LAK gives AlBeIrZr (space group F-43m) a volume of 15 Å^3/atom.

r2SCAN+D4+SOC predicts that ordered FrZn0.5Cd0.5As (space group P-6m2) ((0001) biaxial strain, ε = +0.5%) has a calculated band gap E_g of 0.0 eV.

HSE06+BSE predicts that Al6SSe5 (space group P3m1) (at 2 GPa) has a n(589 nm) with excitonic effects of 2.949.

PET-OMat-S (machine-learned potential) predicts that Ni5PdAl2 (space group I4/mmm) has an E_form of -0.4 eV/atom.

PET-OMat-S (machine-learned potential) predicts that ordered FeCoSi0.25Ge0.75 (space group Cc) has an E_form of -0.2 eV/atom.

GGA-PBEsol predicts that PdSiY2 (space group P21/m) has an E_form of -0.9 eV/atom.

HSE06+D3 predicts that C4H15B11Br6Si (space group P-1) has a volume of 14 Å^3/atom. In experiments on it, the volume is 13.51 Å³/atom (150 K, diffraction).

MACE-MPA-0 (machine-learned potential) gives Ba3O6Ru (space group C2/m) (remark: without LO-TO splitting) an ω_max(Γ) of 654 cm⁻¹.

GGA-PBEsol gives Mo4NbNi (space group Cmmm) (remark: without LO-TO splitting) an ω_max(Γ) of 247 cm⁻¹.

PET-MAD-S 1.6 (machine-learned potential) gives BiTe3Y4 (space group Pmmm) a volume of 30 Å^3/atom.

MACE-MPA-0 (machine-learned potential) gives LiMnRu2 (space group Fm-3m) (remark: not the ground state) a G_VRH of 67.36 GPa, a Young's modulus (Voigt–Reuss–Hill average) of 177.0 GPa, a C11 of 217.9 GPa, a C12 of 129.2 GPa, a C44 of 89.14 GPa and a Poisson's ratio from the Hill-averaged bulk and shear moduli of 0.314.

HSE06+D3 predicts that BiClTe (space group P3m1) has a calculated lowest direct bandgap of 1.996 eV, a G_VRH of 10.51 GPa, a Young's modulus (Voigt–Reuss–Hill average) of 26.26 GPa, a C11 of 54.74 GPa, a C12 of 14.07 GPa and a C13 of 7.83 GPa. Experiment gives BiClTe (polar hexagonal layered, P63mc) a band gap of 0.7 eV (optical spectroscopy).

PET-OMAD-S (machine-learned potential) gives Mg5SSe5Zn (space group R3) a G_VRH of 15.06 GPa, a Young's modulus (Voigt–Reuss–Hill average) of 41.08 GPa, a C11 of 72.23 GPa, a C12 of 43.95 GPa, a C13 of 36.89 GPa and a C33 of 72.95 GPa.

AM05 gives SrCaFe2O4 (space group I4/mmm) a magnetic moment per atom of 0.8 Bohr magnetons per atom.

DFT-LDA gives S3SnSr (space group Cmcm) an E_form of -1.3 eV/atom.

r²SCAN predicts that Ga3BPAs2Sb (space group P1) has an average electron effective mass of 0.19 mₑ.

GGA-PBEsol gives HfO3Zn (space group R-3) a compression modulus of 171 GPa.

MS1 gives ordered In0.4Al0.6As0.8Sb0.2 (space group Imm2) a calculated band gap E_g of 1.1 eV.

r²SCAN predicts that ordered Sn0.5Si0.5P (space group I-42d) has an E_form of 0.1 eV/atom.

vdW-DF-cx predicts that F3Mn (space group Pm-3m) (ferromagnetic (001) planes stacked antiferromagnetically) (remark: doubtful: it includes the strain energy of another functional's geometry) has an energy relative to the FM-initialized state of 81.98 meV per Mn atom.

vdW-DF-cx predicts that CdInPdPt (space group Pmmm) (remark: doubtful) has a mean Fermi speed of 7.834 10⁵ m/s.

BEEF-vdW gives N2W (space group R-3m) a compression modulus of 302 GPa.

r²SCAN gives Sc4PtNi2Ga (space group R-3m) a calculated density of 6.877 g/cm3, a mean distance to the closest neighbouring atom of 2.763 Å, a unit-cell parameter a of 4.567 Å, a length of lattice vector c of 22.54 Å and a mean distance between the nickel site and the 14 closest atoms of 2.992 Å.

PET-OMat-S (machine-learned potential) predicts that NiIn4 (space group Im-3m) has a compression modulus of 55 GPa.

GGA-PBEsol predicts that chalcopyrite CuGaS2 (space group I-42d) has a volume of 18 Å^3/atom. In experiments on it, the volume is 18.72 Å³/atom (diffraction).

MACE-MPA-0 (machine-learned potential) gives Ag4Ge3Sr (space group P4/mmm) a G_VRH of 22.10 GPa, a Young's modulus (Voigt–Reuss–Hill average) of 59.12 GPa, a C11 of 100.2 GPa, a C12 of 30.75 GPa, a C13 of 48.09 GPa and a C33 of 92.76 GPa.

AM05 gives AlBi2GaSn (space group P4/nmm) a DOS near E_F (about ±0.4 eV) of 0.508 states/eV per atom.

HSE gives Y2Sc3GaN6 (space group Pm) a calculated band gap E_g of 1.3 eV.

DFT-LDA gives PbS3Sn2 (space group P-3m1) (remark: doubtful: it includes the strain energy of another functional's geometry) an E_form of -0.5 eV/atom.

MACE-MPA-0 (machine-learned potential) predicts that AgAuIn4Pd6 (space group P3m1) has a C11 of 167.7 GPa, a C12 of 110.8 GPa, a C13 of 59.57 GPa, a C33 of 165.0 GPa and a C44 of 17.63 GPa.

HSE gives okayamalite (B2Ca2O7Si) (+1% uniaxial deformation along [100]) a calculated lowest direct bandgap of 7.786 eV.

optB88-vdW predicts that AlFe6Ge (space group P-6m2) (spin-paired calculation) (remark: doubtful: it includes the strain energy of another functional's geometry) has a relative energy vs. the run started from ferromagnetic order of 310.9 meV per Fe atom.